Computed values

- SmMn6Sn6 (No. 191): DFT-PBE unit-cell parameter a 5.472 Å, unit cell dimension c 9.010 Å [experiment: a = 5.549, c = 9.044 Å (powder XRD refinement)]
- GaB2N2P (No. 8): GLLB-SC calculated Eg^dir 2.128 eV
- InYAl2N4 (No. 111): DFT-PBEsol elastic constant C13 132.3 GPa, elastic constant C33 218.7 GPa, elastic constant C44 63.45 GPa, Poisson's ratio (Voigt–Reuss–Hill average) 0.342, polycrystalline longitudinal sound velocity 6.840 km s⁻¹, transverse acoustic velocity vT in polycrystalline form 3.353 km s⁻¹
- In2Ga2SSe3 (No. 156), -2.4% biaxial strain in the (0001) plane: HSE06@PBE calculated E_gap 1.72 eV
- BaSc2ZrO6 (No. 123), on the lattice of BaAl2ZrO6: DFT-r2SCAN average electron effective mass 0.61 m₀
- PdN2 (I41/amd): SevenNet-l3i5 (machine-learned potential) V/N 13.3 Å^3/atom
- BaCrSTe (Pmm2): WC E_form -1.13 eV/atom
- NbW4 (No. 69), -3% uniaxial strain along [010]: PET-OMat-S (machine-learned potential) strain energy 14.31 meV/atom, longitudinal stress in uniaxial tension (+) or compression (−) -9.356 GPa
- GeSi5C6 (P3m1): DFT (LDA) hole effective mass (harmonic mean over directions) 0.609 m₀
- Fe9Pt2Pd (No. 123): DFT-PBE unit-cell parameter a 3.708 Å, unit cell dimension c 11.36 Å, density 10.63 g/cm³, nearest-neighbor distance averaged over all atoms 2.622 Å
- LaSc2RuO6 (No. 146), +4.5% shear strain between [0001] and [1-100]: DFT-PBEsol total magnetic moment per atom 0.10 Bohr magnetons per atom
- GaAl2As3 (No. 156): PET-MAD-S 1.6 (machine-learned potential) lowest zone-centre optic mode frequency (negative when imaginary) 63.05 cm⁻¹